Simulation summary

formula  space group  functional  remark  result  experimental value
orthorhombic In4As3Sb  Pmm2  DFT-PBEsol  -  Voigt–Reuss–Hill shear modulus 24.06 GPa; polycrystalline Young's modulus (Hill) 62.45 GPa; isotropic Poisson ratio (VRH) 0.298; Vickers hardness (empirical model) 3.633 GPa; longitudinal wave velocity of the polycrystalline aggregate 3.858 km/s; aggregate shear-wave velocity V_S 2.070 km/s  -
orthorhombic NiPtCoFe  Pmmm  PET-OMat-S (machine-learned potential)  -  Voigt–Reuss–Hill shear modulus 96.48 GPa; polycrystalline Young's modulus (Hill) 245.1 GPa  -
cubic In3TiN4  Pm-3m  GFN1-xTB (tight binding)  -  Voigt–Reuss–Hill shear modulus 103.0 GPa; polycrystalline Young's modulus (Hill) 238.8 GPa; elastic stiffness c11 295.2 GPa; elastic stiffness c12 27.32 GPa; elastic stiffness c44 86.37 GPa  -
MnCdPI  P3m1  PET-OMat-S (machine-learned potential)  -  Voigt–Reuss–Hill shear modulus 5.91 GPa; polycrystalline Young's modulus (Hill) 16.89 GPa; elastic stiffness c11 54.87 GPa; elastic stiffness c12 36.00 GPa; elastic stiffness c13 21.86 GPa; elastic stiffness c33 85.98 GPa  -
rock-salt SnSe  Fm-3m  DFT-PBE  -  Voigt–Reuss–Hill shear modulus 28.81 GPa; polycrystalline Young's modulus (Hill) 72.11 GPa; elastic stiffness c11 122.8 GPa; elastic stiffness c12 11.16 GPa; elastic stiffness c44 17.89 GPa; isotropic Poisson ratio (VRH) 0.252  SnSe (Pnma): shear modulus 9.7 GPa (ultrasonic pulse echo), Young's modulus 26.4 GPa (ultrasonic pulse echo); SnSe (α, Pnma): Poisson's ratio 0.22
trigonal GaIn3Se4  P3m1  PET-OMAD-S+D3(BJ) (machine-learned potential)  -  Voigt–Reuss–Hill shear modulus 13.40 GPa; polycrystalline Young's modulus (Hill) 35.78 GPa; elastic stiffness c11 72.68 GPa; elastic stiffness c12 28.40 GPa; elastic stiffness c13 17.54 GPa; elastic stiffness c33 57.17 GPa  -
HgH2  P42/mnm  PET-MAD-S 1.6 (machine-learned potential)  -  Voigt–Reuss–Hill shear modulus 2.78 GPa; polycrystalline Young's modulus (Hill) 7.19 GPa; elastic stiffness c11 5.78 GPa; elastic stiffness c12 4.75 GPa; elastic stiffness c13 6.11 GPa; elastic stiffness c33 12.41 GPa  -
trigonal MgPbSSe  P3m1  PET-MAD-S 1.6 (machine-learned potential)  -  Voigt–Reuss–Hill shear modulus 31.47 GPa; polycrystalline Young's modulus (Hill) 79.26 GPa; elastic stiffness c11 94.40 GPa; elastic stiffness c12 33.79 GPa; elastic stiffness c13 30.41 GPa; elastic stiffness c33 117.5 GPa  -
orthorhombic Cd5SSe2Te2  Imm2  PET-OMAD-S+D3(BJ) (machine-learned potential)  -  Voigt–Reuss–Hill shear modulus 13.77 GPa; polycrystalline Young's modulus (Hill) 38.01 GPa; isotropic Poisson ratio (VRH) 0.380; longitudinal wave velocity of the polycrystalline aggregate 3.499 km/s; aggregate shear-wave velocity V_S 1.538 km/s; Debye temperature (elastic) 168.8 K  -
WZ InP  -  DFT-PBE  -  Voigt–Reuss–Hill shear modulus 30.83 GPa; polycrystalline Young's modulus (Hill) 78.85 GPa; elastic stiffness c11 104.1 GPa; elastic stiffness c12 42.46 GPa; elastic stiffness c13 30.68 GPa  InP (F-43m): Young's modulus 86 GPa; InP (zincblende, F-43m): shear modulus 36.5 GPa (isotropic polycrystal average)
alpha-MoO3  Pnma  rVV10  -  Voigt–Reuss–Hill shear modulus 43.28 GPa; polycrystalline Young's modulus (Hill) 103.5 GPa; isotropic Poisson ratio (VRH) 0.196  -
tetragonal NiRuFe2  P4/mmm  PET-OMat-S (machine-learned potential)  not the ground state  Voigt–Reuss–Hill shear modulus 49.99 GPa; polycrystalline Young's modulus (Hill) 135.4 GPa; elastic stiffness c11 175.3 GPa; elastic stiffness c12 163.8 GPa; elastic stiffness c13 119.9 GPa; elastic stiffness c33 236.5 GPa  -
hexagonal diamond Si  -  GFN1-xTB (tight binding)  -  Voigt–Reuss–Hill shear modulus 44.82 GPa; polycrystalline Young's modulus (Hill) 113.9 GPa; total energy with respect to the diamond structure 17.63 meV per atom; isotropic Poisson ratio (VRH) 0.271; Vickers hardness (empirical model) 6.768 GPa  Si (Fd-3m): shear modulus 64.1 GPa, Vickers hardness 12 GPa; Si (cubic, Fd-3m): Poisson's ratio 0.28; Si (phase not stated): Young's modulus 170 GPa (polycrystal, 298 K, polysilicon, uncertainty 10 GPa)
tetragonal Li3SbO4  I4/mmm  SevenNet-0 (machine-learned potential)  -  Voigt–Reuss–Hill shear modulus 69.22 GPa; polycrystalline Young's modulus (Hill) 159.9 GPa; elastic stiffness c11 226.1 GPa; elastic stiffness c12 53.29 GPa; elastic stiffness c13 38.32 GPa; elastic stiffness c33 77.71 GPa  -
SbTaO4  Cmmm  DFT-PBEsol  -  Voigt–Reuss–Hill shear modulus 61.46 GPa; polycrystalline Young's modulus (Hill) 163.5 GPa; isotropic Poisson ratio (VRH) 0.330; longitudinal wave velocity of the polycrystalline aggregate 5.669 km/s; aggregate shear-wave velocity V_S 2.854 km/s  -
Ag2AlGaSe4  Aem2  SevenNet-l3i5 (machine-learned potential)  -  Voigt–Reuss–Hill shear modulus 13.94 GPa; polycrystalline Young's modulus (Hill) 38.11 GPa; Γ-point frequency of the computational cell's topmost phonon branch 366.4 cm^-1; energy per atom referenced to the I-4 atomic arrangement 47.20 meV per atom  -